Simulation summary

Zr2Co2Ag (space group Immm), -1.5% biaxial strain in the (001) plane by DFT-HSE06 (remark: doubtful: it relaxed to a cell whose proportions differ from the given one's by over 8%) → total magnetic moment per atom 0.26 Bohr magnetons per atom
VFe2Rh (space group I4/mmm, no. 139) by BEEF-vdW (remark: doubtful) → total magnetic moment per atom 1.01 Bohr magnetons per atom
γ′-tetracobalt nitride by DFT-r2SCAN → total magnetic moment per atom 1.35 Bohr magnetons per atom
quaternary Heusler MnCoNiAl by DFT-PBEsol → total magnetic moment per atom 1.20 Bohr magnetons per atom [measured: MnCoNiAl (alloy, Pm-3m): saturation moment per atom 1.17 μB (0 K, VSM at 1.5 T)]
MnPbSeTe (space group P4mm, no. 99) by r2SCAN+rVV10 (remark: not the ground state) → total magnetic moment per atom 1.25 Bohr magnetons per atom
MgRuGe2O6 (space group C2/m, no. 12), in the MgRuPb2O6 lattice by HSE03 → total magnetic moment per atom 0.18 Bohr magnetons per atom
CuNiGe3O8 (space group Cm, no. 8), (100) plane strained biaxially by -0.75% by DFT-PBEsol (remark: doubtful: two programs disagree under PBEsol) → total magnetic moment per atom 0.23 Bohr magnetons per atom
Sc2ZrTiCu8 (space group I4/mmm, no. 139), in the Sc2ZrTiAg8 lattice by HSEsol → total magnetic moment per atom 0.11 Bohr magnetons per atom
TiAu2 (space group I4/mmm, no. 139) by DFT-HSE06 → total magnetic moment per atom 0.27 Bohr magnetons per atom
FrFeF6 (space group R-3), on the lattice of FrOsF6 by DFT-HSE06 → total magnetic moment per atom 0.38 Bohr magnetons per atom
iron platinum (space group P4/mmm, no. 123), in the TaPt lattice by DFT-PBEsol → total magnetic moment per atom 1.70 Bohr magnetons per atom [measured: unstrained FePt (P4/mmm): net moment 1.7 μB/atom]
Fe7Pd (space group Im-3m) by r2SCAN+SOC → total magnetic moment per atom 2.47 Bohr magnetons per atom
L12 Ni3Co, (001) plane strained biaxially by +0.8% by SOGGA → total magnetic moment per atom 0.90 Bohr magnetons per atom [measured: unstrained Co0.25Ni0.75 (alloy, fcc, Fm-3m): saturation moment per atom 0.876 μB (298 K)]
Co3PtN (space group Pm-3m, no. 221), (001) plane strained biaxially by -1% by DFT-HSE06 → total magnetic moment per atom 1.23 Bohr magnetons per atom
NbCuCo4 (space group F-43m) by SOGGA → total magnetic moment per atom 0.46 Bohr magnetons per atom
AuFe2Zn (space group P4/mmm, no. 123) by optB88-vdW → total magnetic moment per atom 1.29 Bohr magnetons per atom